{"compound": "C14H10O6S", "space_group": "P21/m", "method": "r2SCAN+rVV10", "V/N [Å3/atom]": 9.5}
{"compound": "ScAl2CON", "space_group": "R-3m", "method": "r²SCAN", "principal component of the electric field gradient at the nitrogen site [×10²¹ V/m²]": -0.82, "EFG asymmetry (N)": 0.00, "magnitude of C_Q(N) [MHz]": 0.404, "N NQR frequency ν_NQR (highest line) [MHz]": 0.303}
{"compound": "GaZn5Hf6", "space_group": "Immm, No. 71", "method": "r²SCAN", "unscreened free-carrier plasma energy ħω_p [eV]": 3.19, "lowest unscreened intraband plasma energy over electric-field directions [eV]": 3.09, "energy of the lowest-lying plasmon [eV]": 16.15, "solar absorptance at zero transmittance [%]": 45, "visible transmittance T_vis at a film thickness of 10 nm [%]": 17, "hyperbolic window width [eV]": 0.00}
{"compound": "Ba6BiAs2P", "space_group": "P21/c", "method": "r2SCAN+rVV10", "electron effective mass in a direction tilted 16 degrees from the perpendicular to the ab plane [mₑ]": 0.21, "electron effective mass m_e* along the b direction [mₑ]": 0.29, "electron effective mass at 16° from the a axis [mₑ]": 0.32}
{"compound": "C12H12Cl3N2Sb", "space_group": "P-1, No. 2", "method": "r2SCAN+rVV10 shifted to the HSE06 gap", "refractive index n for 589 nm light polarised at 20° to the c axis": 1.75, "n(589 nm) nearly ⊥ bc": 1.97, "RI at 589 nm (along b)": 1.99}
{"compound": "C10H2F4", "space_group": "P21/c", "method": "r2SCAN+rVV10", "V/N [Å3/atom]": 11.7, "experiment": "volume 12.46 Å³/atom (180 K, diffraction)"}
{"compound": "C16H15NO3S", "space_group": "P-1, No. 2", "method": "r2SCAN+rVV10", "number of electrons in occupied 2p states per N atom": 3.3, "occupied N 2p band centre relative to the VBM [eV]": -5.83, "number of electrons in occupied 3p states per S atom": 1.5, "occupied S 3p band centre relative to the VBM [eV]": -8.12}
{"compound": "InPd5", "space_group": "C2/m, No. 12", "method": "r²SCAN", "unscreened plasma frequency [eV]": 4.71, "RMS Fermi velocity [×10⁵ m/s]": 4.38, "resistivity–mean free path product (ρλ) [×10⁻¹⁶ Ω m²]": 11.3, "ħω_p,min [eV]": 3.94, "highest plasma frequency ω_p in any direction [eV]": 5.20, "ρ × λ (best axis) [×10⁻¹⁶ Ω m²]": 9.75}
{"compound": "Ba6As3O2", "space_group": "I4/mmm, No. 139", "method": "r2SCAN+rVV10", "V/N [Å3/atom]": 32.0}
{"compound": "Tl5Sr3", "space_group": "Cmcm, No. 63", "method": "r²SCAN", "bulk modulus B [GPa]": 30}
{"compound": "CuNi4", "space_group": "Immm, No. 71", "method": "r²SCAN", "resistivity–mean free path product along the worst axis [×10⁻¹⁶ Ω m²]": 9.48, "spin polarization of the current [%]": 61}
{"compound": "SrZrP2O8", "space_group": "P-1, No. 2", "method": "r²SCAN", "splitting of the top two valence bands [eV]": 0.03}